According to GGA-PBE, CsCdAuS₂ (space group Cmme, no. 67) has a volume of 30.2 Å³ per atom. In experiments on it, the volume is 27.93 Å³/atom (diffraction).
According to AM05, La₃Ni (space group Pnma, no. 62) has a volume of 28.2 Å³ per atom.
According to revTPSS, orthorhombic NaBF₄ has a volume of 12.8 Å³ per atom. When it is measured, the volume is 12.11 Å³/atom (diffraction).
According to revPBE, hcp Mg (space group P6₃/mmc, no. 194) has a volume of 23.6 Å³ per atom. When it is measured, the volume is 23.79 Å³/atom (diffraction).
According to revTPSS, L10 PtHg has a volume of 17.1 Å³ per atom. In experiments on it, the volume is 16.88 Å³/atom (diffraction).
According to optB88-vdW, LuAu₂ (space group I4/mmm, no. 139) has a volume of 20.2 Å³ per atom.
According to r2SCAN+rVV10, BaCuB₂O₅ (space group C2, no. 5) has a volume of 12.9 Å³ per atom. In experiments on it, the volume is 13.04 Å³/atom (diffraction).
According to vdW-DF2, D022 VAl3 (space group I4/mmm) has a volume of 15.1 Å³ per atom.